Task: estimate the AM05 result for ordered Ga0.75Al0.25As (space group Amm2, No. 38).
Answer: atomic volume 22.9 A^3/atom

Q: What does PBEsol give for V2WC2 (space group R3m, No. 160)?
A: The atomic volume is 10.4 A^3/atom.

Measurements on unstrained Ba2V3O9 (P21) find a volume of 14.70 Å³/atom (diffraction).
Q: What does HSEsol give for Ba2V3O9 (space group P21, No. 4) (+2.25% uniaxial deformation along [001])?
A: The atomic volume is 14.7 A^3/atom.

Task: estimate the HISS result for ZrIrCoAl (space group F-43m, No. 216).
Answer: atomic volume 15.2 A^3/atom

Task: estimate the SevenNet-0 (machine-learned potential) result for ScGaAu2O6 (space group P2/m).
Answer: atomic volume 12.6 A^3/atom

Task: estimate the AM05 result for NbWNiAl3 (space group R3m, No. 160).
Answer: atomic volume 14.0 A^3/atom

Q: What does B1WC give for ordered BeSe0.5S0.5 (space group Cmmm, No. 65)?
A: The atomic volume is 16.1 A^3/atom.

Task: estimate the r2SCAN result for Sc4CuPd3 (space group P4/mmm).
Answer: atomic volume 17.6 A^3/atom

Task: estimate the r2SCAN result for Co4PtNi (space group P6/mmm, No. 191).
Answer: atomic volume 11.8 A^3/atom

Q: What does HSEsol give for SrMgAu2In2 (space group P-3m1, No. 164)?
A: The atomic volume is 23.6 A^3/atom.

Q: What does r2SCAN give for ScTaO4 (space group C2/c, No. 15) (under biaxial strain of -3.6% in the (001) plane)?
A: The atomic volume is 10.6 A^3/atom.

Q: What does MS-PBEl give for Ca2NiPtGa (space group Imm2, No. 44) (under 6 GPa pressure)?
A: The atomic volume is 19.1 A^3/atom.

Task: estimate the PET-OMat-S (machine-learned potential) result for BaMnCoP2 (space group I-4m2, No. 119).
Answer: atomic volume 18.4 A^3/atom

Q: What does PBEsol give for TiPtO4 (space group I41md, No. 109)?
A: The atomic volume is 10.6 A^3/atom.

Task: estimate the HISS+SOC result for Li2NaTa3O9 (space group P-3m1).
Answer: atomic volume 12.1 A^3/atom

Q: What does HSE06 give for BaGa2O4 (space group C2, No. 5)?
A: The atomic volume is 15.9 A^3/atom.

Task: estimate the GFN1-xTB (tight binding) result for Sn2Ge5C (space group Cmm2) (-0.8% biaxial strain in the (100) plane).
Answer: atomic volume 22.1 A^3/atom

Task: estimate the r2SCAN result for Au2Pd2SnSb (space group I4mm, No. 107).
Answer: atomic volume 19.2 A^3/atom

Q: What does HSE06+D3 give for LuScTe2BrCl (space group Pmm2, No. 25) (under biaxial strain of -1.5% in the (001) plane)?
A: The atomic volume is 31.2 A^3/atom.

Q: What does r2SCAN give for Zn3V2O8 (space group P-1, No. 2)?
A: The atomic volume is 12.3 A^3/atom.

Q: What does r2SCAN give for MoV2C2 (space group R-3m)?
A: The atomic volume is 10.7 A^3/atom.

Task: estimate the HSE06 result for Fr2BaCl4 (space group I4/mmm).
Answer: atomic volume 45.8 A^3/atom

Q: What does PBEsol give for Mg2Zn2SeS3 (space group C2, No. 5)?
A: The atomic volume is 21.6 A^3/atom.

Task: estimate the vdW-DF3-opt1 result for MgCd2HgO4 (space group R3m, No. 160).
Answer: atomic volume 15.3 A^3/atom